Calculated properties

Calculations on Fe2CoSi (space group C2/m) with HSE06 yield a calculated band gap Eg of 0.00 eV. With GFN1-xTB (tight binding), we obtain for boron nitride (space group F-43m, cubic) (under biaxial strain of -1% in the (111) plane) a V/N of 5.8 Å³/atom. In the lab, unstrained BN (F-43m) shows a volume of 5.91 Å³/atom (diffraction). Calculations on Ga5P3AsSb (space group R3m) with MACE-MPA-0 (machine-learned potential) yield an E_form of -0.32 eV/atom. With GGA-PBEsol, we obtain for rhombohedral LaGaO3 (space group R-3c) (+2.4% uniaxial strain along [1-100]) a V/N of 11.8 Å³/atom. Experiment gives unstrained LaGaO3 (R-3c) a volume of 11.91 Å³/atom (diffraction). With HSE06, we obtain for Zn5NiO6 (space group C2/m, monoclinic) (under +3% shear between [100] and [010]) a net magnetization of 0.17 Bohr magnetons per atom. Calculations on Li3CuAg2At6 (space group P31m, trigonal) with GGA-PBEsol yield a directionally averaged hole effective mass (harmonic mean) of 0.343 m₀. With LAK, we obtain for PdAu2Zn2 (space group R-3m) (at 6 GPa) a DOS within ~0.2 eV of EF of 0.206 states/eV per atom. With HSE06, we obtain for Ta2CO (space group P-3m1, trigonal) a calculated band gap Eg of 0.00 eV. With GFN1-xTB (tight binding), we obtain for L12 trinickel silicide (uniaxial strain ∥ [110]: +2%, transverse dimensions constant) (remark: without LO-TO splitting) a highest Γ-point phonon frequency of 154 1/cm. With GGA-PBEsol, we obtain for IrCd2 (space group Fm-3m, cubic) a DOS within ~0.2 eV of EF of 0.434 states/eV per atom, a mean Fermi velocity ⟨vF⟩ of 5.973 10⁵ m/s, a G_VRH of 24.76 GPa, an isotropic Young's modulus in the Voigt–Reuss–Hill (VRH) scheme of 69.07 GPa, a stiffness matrix element C11 of 141.8 GPa and a stiffness matrix element C12 of 93.01 GPa. Calculations on ordered Hf0.5Zr0.5Mo2 (space group F-43m, cubic) (keeping the HfZrCo4 lattice) with MACE-MPA-0 (machine-learned potential) (remark: without LO-TO splitting) yield a highest Γ-point phonon frequency of 498 1/cm. With BEEF-vdW, we obtain for La2Ag2Al (space group Immm, orthorhombic) a V/N of 26.3 Å³/atom. With PET-OMat-S (machine-learned potential), we obtain for In2Al4N5P (space group P3m1, trigonal) (keeping the Ga2Al4N5P lattice) a lowest optical phonon frequency at Γ (imaginary shown as negative) of 27.80 1/cm. With r²SCAN, we obtain for AgLaPt (space group P4/nmm, tetragonal) a room-temperature resistivity of 18.3 micro-ohm cm. With RS-DDH+SOC, we obtain for KBiTe2 (space group R3m) a calculated minimum direct band gap of 1.034 eV. Calculations on Ge2SSe2Te (space group P3m1) with PBEsol+SOC yield a DOS within ~0.2 eV of EF of 0.418 states/eV per atom. Calculations on LaAg2Ga2 (space group I4/mmm, tetragonal) with PET-MAD-S 1.6 (machine-learned potential) yield a V/N of 20.7 Å³/atom. Calculations on KLuO2 (space group R3m, rhombohedral) with r²SCAN yield an average electron effective mass of 0.42 m₀. Calculations on Na4OCl2 (space group I4/mmm, tetragonal) with DD-RSH-CAM yield a calculated minimum direct band gap of 5.736 eV. With HSE06, we obtain for tetragonal diplatinum silicide (under biaxial strain of -1.2% in the (100) plane) a calculated band gap Eg of 0.00 eV. With HSE06+D3, we obtain for TeBr3 (space group Cm, monoclinic) (pressurized to 1 GPa) an a of 6.727 angstrom, a unit-cell parameter b of 11.66 angstrom, a cell length c of 7.087 angstrom, a density of 4.633 g/cm^3, a mean nearest-neighbour distance of 2.613 angstrom and a smallest first-neighbour distance of bromine of 2.538 angstrom. Calculations on Ga2Al2N3As (space group P3m1, trigonal) with optB88-vdW yield a DOS within ~0.2 eV of EF of 0.137 states/eV per atom. With HSE06, we obtain for AuAg2Sn (space group P4/mmm, tetragonal) a Debye temperature (elastic) of 172.3 K. With HSE06, we obtain for Ag2SnF6 (space group P-31m) (on the lattice of Na2SnF6) a calculated band gap Eg of 2.84 eV. Calculations on Ba2LaNbO6 (space group C2/m) (+2% uniaxial strain along [100]) with PET-MAD-S 1.6 (machine-learned potential) yield an E(ε) − E(0) of 2.829 meV per atom and an applied uniaxial stress (σ > 0 for tension) of 2.795 GPa. With LDA, we obtain for wurtz-stannite Ag2CdSiS4 (remark: doubtful: it includes the strain energy of another functional's geometry) an E_form of -0.50 eV/atom. With GGA-PBEsol, we obtain for Ag2SiSe3 (space group P2_1/c, monoclinic) (-1.2% uniaxial deformation along [010]) a V/N of 23.2 Å³/atom. With r²SCAN, we obtain for Si4CGe3 (space group P-4m2) a lowest optical phonon frequency at Γ (imaginary shown as negative) of 91.45 1/cm, an isotropic average of the lattice thermal conductivity tensor at 300 K of 23.95 W m-1 K-1, a lattice thermal conductivity perpendicular to the c axis at 300 K of 25.38 W m-1 K-1, a lattice thermal conductivity κL along c at 300 K of 21.08 W m-1 K-1 and a direction-averaged lattice contribution to the thermal conductivity at 300 K with every element isotopically pure of 26.65 W m-1 K-1. Calculations on NbSbP2O10 (space group P4mm, tetragonal) (+1.6% (001) biaxial strain, out-of-plane dimension fixed) with HISS+SOC yield a calculated band gap Eg of 3.91 eV. Calculations on Mg3Hg5S5Te3 (space group P3m1) with PET-OMat-S (machine-learned potential) yield an E_form of -0.50 eV/atom. With RPA@PBEsol, we obtain for ScIrCoGa (space group F-43m, cubic) (remark: doubtful: it includes the strain energy of another functional's geometry) an E_form of -0.63 eV/atom. Calculations on CoAl2 (space group P4/mmm, tetragonal) with SevenNet-l3i5 (machine-learned potential) yield an E_form of -0.50 eV/atom.